DFT results

crystal & space group & case & functional & remark & result & expt. \\
\hline
orthorhombic Co$_{3}$NiSi$_{8}$ & Cmmm & pressure: 15 GPa & revTPSS & - & calculated band gap 0.00 eV & - \\
rock-salt MgO & - & +2.4% equibiaxial strain in (111) & DFT (PBE) & - & mean electronic relative permittivity 3.224; long-wavelength refractive index (mean over directions) 1.795; birefringence (extraordinary less ordinary index) -0.014 & unstrained MgO (Fm-3m): electronic permittivity 2.95 (table mostly at 300 K), refractive index 1.736 (visible spectrum) \\
LiAgTaNbO6 & R3 & +1% uniaxial strain along [1-100] & DFT (PBEsol) & doubtful & hole mass (harmonic mean over directions) 1.811 m_e & - \\
trigonal SbVSe$_{4}$ & P3m1 & - & r²SCAN+rVV10 & - & density of states within about 0.2 eV of the Fermi level 0.598 states/eV per atom; spin polarisation near the Fermi level 43.95 %; largest spin moment on one atom 1.515 μB & - \\
AgFeTi2F11 & C2/m & - & PBE+U & - & largest spin moment on one atom 3.800 μB & - \\
orthorhombic ScNbO$_{4}$ & Cmmm & [100], [001] shear strain component = +3.6% & HSEsol & - & calculated band gap 3.49 eV & ScNbO4 (P2/c): optical gap 4.8 eV (from a fit with excitons, not a Tauc plot, at room temperature, by diffuse reflectance, on a powder) \\
orthorhombic tridymite (SiO$_{2}$) & C222$_{1}$ & - & DFT (PBE) & - & volume 14.8 Å³/atom & volume 15.08 Å³/atom (diffraction) \\
tetragonal Sr$_{2}$ZrTiO$_{6}$ & P4mm & - & DFT (PBEsol) & - & formation energy -3.30 eV/atom & - \\
rock-salt CaS & Fm-3m & - & DFT (PBEsol) & - & density 2.672 g/cm³; mean distance to the nearest neighbour 2.819 Å; lattice constant a 5.639 Å; mean distance from the S site to its 6 nearest neighbours 2.819 Å & density 2.58 g/cm³ (oldhamite, cubic), a = 5.68 Å (NaCl type, 298 K) \\
orthorhombic Sn$_{2}$C & Imma & in the Ge$_{2}$C lattice & DFT (PBEsol) & - & mean distance to the nearest neighbour 1.898 Å; mean distance from the Sn site to its first shell of neighbours 2.109 Å & - \\
orthorhombic Pb$_{2}$ZrGeO$_{6}$ & Amm2 & - & r²SCAN+rVV10 & - & mean electron effective mass 0.39 m_e & - \\
orthorhombic ordered Sn$_{0.5}$Ge$_{0.5}$ & Imm2 & - & DFT (r2SCAN) & - & volume 28.9 Å³/atom & - \\
tetragonal BaCaHf$_{2}$O$_{6}$ & P4/mmm & - & DFT (PBEsol) & - & calculated smallest direct gap 3.787 eV & - \\
monoclinic Cu$_{4}$In$_{3}$GaO$_{8}$ & C2/m & - & hybrid DFT (HSE06) & - & calculated smallest direct gap 2.005 eV & - \\
Cr5P4I4 & P3m1 & +2% biaxial strain in the (0001) plane & SevenNet-l3i5 (machine-learned potential) & - & energy relative to the unstrained cell 5.048 meV/atom; mean in-plane stress, positive in tension 1.683 GPa & - \\
trigonal Zr$_{5}$Mn$_{5}$Si$_{6}$ & P31m & - & DFT (r2SCAN) & - & density of states within about 0.4 eV of the Fermi level 0.590 states/eV per atom; spin polarisation near the Fermi level 2.08 %; largest spin moment on one atom 3.494 μB & - \\
monoclinic Ni$_{3}$Ag$_{2}$CuSn$_{2}$ & Pm & - & DFT (PBEsol) & - & volume 14.5 Å³/atom & - \\
orthorhombic Ru$_{3}$Pd$_{2}$Ge$_{2}$Si$_{3}$ & Cmmm & pressure: 1.5 GPa & DFT (PBEsol) & - & density of states within about 0.2 eV of the Fermi level 0.310 states/eV per atom & - \\
fluorite-type CoSi$_{2}$ & - & - & PET-OMAD-S (machine-learned potential) & without LO-TO splitting & highest zone-center phonon frequency 340 cm-1 & - \\
HfZrSe4 & Cmmm & at 4 GPa & AM05 & - & volume 24.5 Å³/atom & - \\
cubic BaSnO$_{3}$ & Pm$\bar{3}$m & - & GW (G0W0@PBE) & - & calculated band gap 2.01 eV & band gap 3.1 eV (perovskite) \\
cubic ordered Si$_{0.5}$Sn$_{0.5}$ & Fm$\bar{3}$m & ε$_{biax}$ = +1.5% in the (001) plane, all other strains zero & DFT (PBE) & - & density of states within about 0.2 eV of the Fermi level 0.555 states/eV per atom; mean Fermi velocity 12.47 10⁵ m/s; energy relative to the unstrained cell 5.841 meV/atom; mean in-plane stress, positive in tension 2.575 GPa & - \\
orthorhombic Ga$_{4}$AlP$_{4}$As & Imm2 & -0.8% equibiaxial strain in (001) & DFT (r2SCAN) & - & calculated smallest direct gap 1.806 eV & - \\
HgBiO2 & R-3m & - & DFT (r2SCAN) & - & density of states within about 0.2 eV of the Fermi level 0.530 states/eV per atom; mean Fermi velocity 3.455 10⁵ m/s & - \\